{"formula": "ordered AlAs0.25Sb0.75", "sg": "No. 160", "xc": "DFT (PBEsol)", "directional harmonic mean hole mass ⟨1/mh*⟩⁻¹ [m0]": 0.198}
{"formula": "ordered GaTe0.5Se0.5", "sg": "No. 160", "xc": "SCAN", "computed lowest direct band-gap energy E_dir [eV]": 0.562, "observed": "GaTe0.5Se0.5 (alloy, monoclinic, C2/m): band gap = 1.8 eV (nanostructure, photoluminescence)"}
{"formula": "BaCaVO4", "sg": "I4mm", "case": "+3% biaxial strain in the (100) plane", "xc": "DFT (PBEsol)", "net spin moment [μB per atom]": 0.1}
{"formula": "HfSiC2", "sg": "No. 186", "xc": "PET-OMAD-S (machine-learned potential)", "remark": "without LO-TO splitting", "highest phonon wavenumber at q = 0 (without LO–TO splitting) [cm^-1]": 830}
{"formula": "Pb2TiSnO6", "sg": "Fm-3m", "xc": "DFT (PBE)", "bulk modulus B [GPa]": 159}
{"formula": "HfMo2N3", "sg": "C2/m", "case": "C2/m order with 33% unlike pairs", "xc": "PET-MAD-S 1.6 (machine-learned potential)", "formation energy [eV per atom]": -0.9}
{"formula": "TiTaN", "sg": "Cmmm", "xc": "PET-OMat-S (machine-learned potential)", "formation energy [eV per atom]": -1.1}
{"formula": "Sb2AsPO10", "sg": "No. 5", "xc": "DFT (PBE)", "volume per atom [Å³/atom]": 13}
{"formula": "VWS4", "sg": "No. 187", "xc": "DFT (PBE)", "remark": "doubtful: it includes the strain energy of another functional's geometry", "formation energy [eV per atom]": -0.9}
{"formula": "MnTe", "sg": "No. 194", "case": "-1% (0001) biaxial strain", "xc": "DFT (r2SCAN)", "net spin moment [μB per atom]": 0.0}
{"formula": "VS2", "sg": "P-3m1", "xc": "rev-vdW-DF2", "softest optical mode frequency at q = 0 (negative if unstable) [cm^-1]": 243.4}
{"formula": "HfNbN2", "sg": "No. 5", "xc": "SevenNet-0 (machine-learned potential)", "formation energy [eV per atom]": -1.4}
{"formula": "Ga2NAs", "sg": "No. 156", "case": "-1% (10-10) biaxial strain", "xc": "DFT (PBE)", "volume per atom [Å³/atom]": 17}
{"formula": "WHfCN", "sg": "No. 123", "case": "fixed TiHfCN cell", "xc": "LDA (VWN)", "N(E) within ~0.2 eV of EF [states/eV per atom]": 0.483, "mean magnitude of the group velocity on the Fermi surface [10⁵ m/s]": 6.529}
{"formula": "RbZn4As3", "sg": "P4/mmm", "case": "+0.8% uniaxial strain along [110]", "xc": "PBEsol+D3(BJ)", "ΔE vs. the undeformed cell [meV per atom]": 0.203, "uniaxial tensile stress (negative in compression) [GPa]": 0.383}
{"formula": "BeSeO4", "sg": "No. 82", "xc": "DFT (r2SCAN)", "formation energy [eV per atom]": -1.4, "observed": "BeSeO4 (phase not stated): formation enthalpy = -890.36 kJ/mol (298.15 K)"}
{"formula": "dolomite-type BaB2TiO6", "sg": "R-3", "xc": "DFT (r2SCAN)", "formation energy [eV per atom]": -3.1}
{"formula": "HfZr2Nb2N5", "sg": "No. 160", "xc": "LAK", "N(E) within ~0.2 eV of EF [states/eV per atom]": 0.357}
{"formula": "SrPbSn2O6", "sg": "No. 121", "case": "-1.5% strain along [110], no Poisson relaxation", "xc": "DFT (PBE)", "conduction-band effective mass [m0]": 0.44}
{"formula": "ordered WS0.5Se1.5", "sg": "No. 164", "xc": "vdW-DF-C09", "computed bandgap [eV]": 0.6}
{"formula": "ordered Ge0.75Sn0.25S2", "sg": "No. 115", "case": "fixed Hf3SnS8 cell", "xc": "DFT (PBE)", "N(E) within ~0.4 eV of EF [states/eV per atom]": 0.403}
{"formula": "GeSi4C7", "sg": "No. 174", "case": "applied [11-20]–[1-100] shear of +0.75%", "xc": "GFN1-xTB (tight binding)", "remark": "doubtful", "directional harmonic mean hole mass ⟨1/mh*⟩⁻¹ [m0]": 0.623}
{"formula": "TaMoS3Se", "sg": "P3m1", "case": "+1.6% biaxial strain in the (0001) plane, other dimensions held", "xc": "DFT (PBEsol)", "N(E) within ~0.2 eV of EF [states/eV per atom]": 0.421}
{"formula": "Sr3Ni2O5", "sg": "No. 71", "case": "+2.4% (100) biaxial strain", "xc": "rigid-ion Morse (force field)", "remark": "doubtful: it relaxed to a cell whose proportions differ from the given one's by over 8%", "volume per atom [Å³/atom]": 15}